RhCo3 in No. 221 was studied in PBE, where its net magnetization equals 1.47 μB/atom.
YGaAl2N4 in No. 111 (-0.5% uniaxial strain along [001]) was studied in PBEsol, where its mean lateral strain ε_lat equals 0.200 %.
Within r2SCAN, CaCuNiP2 in No. 119 (on the lattice of CaAgNiP2) is found to have a density of states within about 0.2 eV of the Fermi energy of 0.292 states/eV per atom.
CrFeAs2 in Pmc21 was studied in SCAN (remark: doubtful: it includes the strain energy of another functional's geometry), where its enthalpy of formation equals -0.26 eV per atom.
Sc2InGa3N6 in No. 6 (-0.75% biaxial strain in the (010) plane) was studied in PBEsol, where its lattice parameter a equals 5.325 Å, its unit cell dimension b equals 3.127 Å, its lattice parameter c equals 7.534 Å, its density ρ equals 6.591 g/cc, its average nearest-neighbor distance ⟨dNN⟩ equals 2.126 Å and its d_min(Sc–first shell) equals 2.179 Å.
Within PBE+U, Ag2VO3F in No. 15 is found to have an enthalpy of formation of -1.60 eV per atom.
Within PBEsol, Sr2HfZrO6 in P4/mmm is found to have a lattice parameter a of 4.119 Å, a lattice parameter c of 8.239 Å, a density ρ of 6.425 g/cc and an average nearest-neighbor distance ⟨dNN⟩ of 2.230 Å.
In3AlGa2N6 in No. 157 (+3% uniaxial strain along [0001]) was studied in PBE, where its calculated Eg equals 0.44 eV.
ZrMoS4 in P-6m2 was studied in GFN1-xTB (tight binding) (remark: doubtful: it relaxed to a cell whose proportions differ from the given one's by over 8%; without LO-TO splitting), where its highest optical phonon frequency at Γ equals 368 cm⁻¹.
TiVCN in No. 123 was studied in AM05, where its density of states within about 0.2 eV of the Fermi energy equals 0.521 states/eV per atom and its avg. Fermi velocity vF equals 4.993 10⁵ m/s.
Within PBEsol, Sb2O5 in P21/c is found to have a me* of 0.20 mₑ.
Within PBEsol, NaSnN in P63mc (-2% uniaxial strain along [0001]) is found to have a lattice parameter a of 3.327 Å, a lattice parameter c of 10.67 Å, a density ρ of 5.058 g/cc, an average nearest-neighbor distance ⟨dNN⟩ of 2.291 Å, a d_min(N–first shell) of 2.199 Å and a maximum distance from N to its first-shell neighbors of 2.199 Å. Measurements on unstrained NaSnN (P63mc) find a = 3.331, c = 10.892 Å (220 K, diffraction).
Within MACE-MPA-0 (machine-learned potential), TiTaWVC2 in Pm (+2.25% uniaxial strain along [100]) is found to have a volume of 12.7 A^3/atom.
MgZn3O4 in No. 6 (at 2 GPa) was studied in WC, where its calculated smallest direct gap equals 1.195 eV. As measured, Mg0.25Zn0.75O (alloy, wurtzite, P63mc) has a band gap of 3.8 eV (film, 300 K, optical absorption).
Within PBEsol, K3W4O12 in No. 229 (at 16 GPa) (remark: doubtful) is found to have a density of states within about 0.4 eV of the Fermi energy of 0.159 states/eV per atom.
Within PBE, PbGeO3 in No. 161 is found to have an enthalpy of formation of -1.30 eV per atom.
W3Ag in P2/m (+3% biaxial strain in the (010) plane) was studied in PET-OMAD-S (machine-learned potential), where its volume equals 16.4 A^3/atom.
Within revTPSS, Ba3NP in No. 221 is found to have a volume of 31.8 A^3/atom.
AuBiS2 in P-6m2 was studied in PET-OMAD-S (machine-learned potential), where its min. optical phonon freq. at Γ (imag. as negative) equals 50.19 cm⁻¹.
Within rev-vdW-DF2, germanane (GeH) in No. 164 (on the lattice of SiH) is found to have a G_VRH of 19.30 GPa, a Hill-averaged Young's modulus of 47.50 GPa, a second-order elastic constant C11 of 122.1 GPa, a second-order elastic constant C12 of 40.79 GPa, a second-order elastic constant C13 of 11.11 GPa and a second-order elastic constant C33 of 16.20 GPa.
NbTi3Si4 in No. 47 (+1.5% biaxial strain in the (100) plane) was studied in LDA, where its volume equals 14.5 A^3/atom.
TiTaSiGe in No. 47 (-3% biaxial strain in the (001) plane) was studied in PBEsol, where its lattice parameter a equals 3.464 Å, its unit cell dimension b equals 4.468 Å, its lattice parameter c equals 7.788 Å, its density ρ equals 9.078 g/cc, its average nearest-neighbor distance ⟨dNN⟩ equals 2.586 Å and its d_min(Si–first shell) equals 2.574 Å.
A nanosheet of WO2 was studied in PBE, where its electron affinity χ equals 5.02 eV.
Al2O3 in No. 160 was studied in PET-MAD-S 1.6+D3(BJ) (machine-learned potential) (remark: without LO-TO splitting), where its highest optical phonon frequency at Γ equals 875 cm⁻¹. In the lab, Al2O3 (corundum, R-3c) shows a highest zone-centre phonon of 751 cm⁻¹ (ceramic, Raman backscattering).